Computed values

r2SCAN+rVV10 gives Ge$_3$As$_2$P (C2/m) (remark: without LO-TO splitting) a top optical phonon of 370 cm-1. r2SCAN+rVV10 predicts that guanajuatite (Bi$_2$Se$_3$) (remark: without LO-TO splitting) has a top optical phonon of 193 cm-1. In the lab, it shows a highest zone-centre phonon of 170 cm⁻¹ (orthorhombic Pnma (guanajuatite), 10 K, Raman spectroscopy). r²SCAN gives Al$_4$CoLa (Pmma) (remark: without LO-TO splitting) a top optical phonon of 442 cm-1. r²SCAN gives VLi$_3$O$_4$ (Pnma) (remark: without LO-TO splitting) a top optical phonon of 946 cm-1. In experiments on VLi3O4 (Pmn21), the highest zone-centre phonon is 884 cm⁻¹ (powder, infrared absorption). r2SCAN+U predicts that MoLaO$_4$ (C2/c) (remark: without LO-TO splitting) has a top optical phonon of 786 cm-1. r²SCAN gives ZrCu$_2$Na$_2$S$_4$ (C2/m) (remark: without LO-TO splitting) a top optical phonon of 334 cm-1. r²SCAN predicts that monoclinic BiBaO$_3$ (C2/m) (remark: has imaginary modes; without LO-TO splitting) has a top optical phonon of 517 cm-1. When BiBaO3 (C2/m) is measured, the highest zone-centre phonon is 570 cm⁻¹ (monoclinic distorted perovskite, Raman scattering). r²SCAN predicts that Mg$_{30}$CuCaO$_{32}$ (P4/mmm) (remark: without LO-TO splitting) has a top optical phonon of 647 cm-1. r²SCAN gives La$_2$Si$_3$O$_9$ (P6$_3$/m) (remark: without LO-TO splitting) a top optical phonon of 1079 cm-1. r²SCAN predicts that monoclinic FGaO4S (C2/c) (remark: without LO-TO splitting) has a top optical phonon of 1209 cm-1. r²SCAN predicts that MoEuO$_4$ (I4$_1$/a) (remark: without LO-TO splitting) has a top optical phonon of 794 cm-1. r²SCAN gives AlNdBa$_2$O$_5$ (P2$_1$) (remark: without LO-TO splitting) a top optical phonon of 753 cm-1.